DFT results

Compound & Space group & System & Functional & Computed band gap [eV] & experiment \\
\hline
Ru6Al5P & Immm, no. 71 & - & r2SCAN & 0.00 & - \\
CuCNO & P6_3mc, no. 186 & - & r2SCAN & 1.70 & - \\
AgPtCuAl5 & P4mm, no. 99 & -0.75% uniaxial strain along [001] & HSE06 & 0.00 & - \\
Ga4BPAs4 & Imm2, no. 44 & +1% biaxial strain in the (100) plane & GW (G0W0@r2SCAN) & 0.88 & - \\
LiAgAl2Se4 & I-42m, no. 121 & - & LDA (VWN) & 1.40 & - \\
Ta2W3Mo4 & P-3m1, no. 164 & - & HISS & 0.00 & - \\
AlZrSc5Sn & Amm2, no. 38 & - & HSE06 & 0.00 & - \\
Ta3Ir4Ag & P4/mmm, no. 123 & - & WC & 0.00 & - \\
Mn4Al3 & I4/mmm, no. 139 & - & r2SCAN & 0.00 & - \\
C20H18 & C2, no. 5 & - & PBE0 & 4.56 & - \\
CoCu2Al4 & C2/m, no. 12 & - & HSE06 & 0.00 & - \\
chalcopyrite MgSiAs2 & I-42d & - & LAK & 1.81 & band gap = 1.83 eV \\